Crystal & Space group & Functional & Result & experimental value \\
\hline
calcium carbide CaC2 & I4/mmm, tetragonal & DFT-r2SCAN & lattice constant a 3.866 Å; lattice constant c 6.393 Å & a = 3.878, c = 6.383 Å (tetragonal) \\
Ta4AlC3 & P63/mmc & PBE0 & lattice constant a 3.120 Å; lattice constant c 24.090 Å & a = 3.08, c = 23.7 Å (MAX phase) \\
fergusonite LaNbO4 & C2/c & r²SCAN+D3 & lattice constant a 7.338 Å; lattice constant b 11.490 Å; lattice constant c 5.202 Å; cell angle β 130.95 degrees & a = 7.358, b = 11.538, c = 5.213 Å (single crystal, single-crystal X-ray diffraction, on the paper's own axes) \\
wakefieldite-(Nd) (NdVO4) & - & rVV10 & lattice constant a 7.408 Å; lattice constant c 6.511 Å & a = 7.331, c = 6.436 Å (zircon, powder XRD Rietveld) \\
Pd-In compound PdIn & Pm-3m, cubic & SCAN & lattice constant a 3.255 Å & a = 3.246 Å (CsCl type) \\
cesium cadmium telluride Cs2Cd3Te4 & Ibam, orthorhombic & HSEsol & lattice constant a 6.724 Å; lattice constant b 13.109 Å; lattice constant c 15.363 Å & a = 6.667, b = 13.01, c = 15.39 Å (diffraction, on the paper's own axes) \\
alpha-WC & - & rVV10 & lattice constant a 2.943 Å; lattice constant c 2.868 Å & a = 2.9, c = 2.8 Å (hexagonal) \\
L12 PdCu3 & Pm-3m, cubic & rev-vdW-DF2 & lattice constant a 3.695 Å & a = 3.662 Å (α', ordered Cu3Au type) \\
β-FeSi2 & - & vdW-DF-cx & lattice constant a 9.821 Å; lattice constant b 7.729 Å; lattice constant c 7.771 Å & a = 9.879, b = 7.801, c = 7.837 Å (polycrystal, 295 K, powder X-ray diffraction, on the paper's own axes) \\
In1 P1 S4 & I-4, tetragonal & LAK & lattice constant a 5.763 Å; lattice constant c 9.219 Å & a = 5.59 Å (tetragonal) \\
Ga2 Ge1 Na2 S6 & Fdd2, orthorhombic & vdW-DF3-opt2 & lattice constant a 12.629 Å; lattice constant b 22.535 Å; lattice constant c 7.222 Å & a = 12.405, b = 22.73, c = 7.274 Å (single crystal, 293 K, single-crystal X-ray diffraction, on the paper's own axes) \\
fcc Au & - & DFT-r2SCAN & lattice constant a 4.124 Å & a = 4.078 Å (fcc, 298 K) \\
Cu6Sn5 & C2/c & LAK & lattice constant a 11.241 Å; lattice constant b 7.443 Å; lattice constant c 10.053 Å; cell angle β 98.57 degrees & a = 11.022, b = 7.282, c = 9.827 Å (on the paper's own axes) \\
CuH & P63mc & rev-vdW-DF2 & lattice constant a 2.848 Å; lattice constant c 4.574 Å & a = 2.899, c = 4.623 Å (wurtzite) \\
CoP2 & P21/c & PBE+D3 & lattice constant a 5.476 Å; lattice constant b 5.488 Å; lattice constant c 5.555 Å; cell angle β 114.64 degrees & a = 5.55, b = 5.54, c = 5.61 Å (powder, on the paper's own axes) \\
ytterbium chloride YbCl2 & Pbca, orthorhombic & rVV10 & lattice constant a 6.659 Å; lattice constant b 12.982 Å; lattice constant c 6.925 Å & a = 6.7, b = 13.18, c = 6.96 Å (diffraction, on the paper's own axes) \\
layered perovskite Sr2RuO4 & I4/mmm, tetragonal & optB86b-vdW & lattice constant a 3.853 Å; lattice constant c 12.788 Å & a = 3.871, c = 12.702 Å (K2NiF4 type) \\
Ba4Ru3O10 & Cmce & r²SCAN0 & lattice constant a 5.782 Å; lattice constant b 13.178 Å; lattice constant c 13.161 Å & a = 5.759, b = 13.228, c = 13.034 Å (single crystal, 20 K, synchrotron single-crystal X-ray diffraction, on the paper's own axes) \\
AgSbO3 & Fd-3m & LAK & lattice constant a 10.387 Å & a = 10.244 Å (298 K, diffraction) \\
anatase (TiO2) & - & LAK & lattice constant a 3.793 Å; lattice constant c 9.701 Å & a = 3.784, c = 9.507 Å (anatase) \\
sodium indium selenide NaInSe2 & R-3m, rhombohedral & revPBE & lattice constant a 4.078 Å; lattice constant c 21.472 Å & a = 3.972, c = 20.89 Å (CsCl2I type) \\
A15 Cr3Ir & - & AM05 & lattice constant a 4.584 Å & a = 4.685 Å (experimental value quoted from ICSD 102780) \\
rubidium gold chloride RbAuCl4 & C2/c, monoclinic & revPBE & lattice constant a 13.235 Å; lattice constant b 6.365 Å; lattice constant c 11.140 Å; cell angle β 103.02 degrees & b = 5.902 Å (crystal structure determination, on the paper's own axes) \\
potassium copper gallium selenide K2CuGa3Se6 & C2/c, monoclinic & DFT (LDA) & lattice constant a 10.839 Å; lattice constant b 10.855 Å; lattice constant c 20.289 Å; cell angle β 97.74 degrees & - \\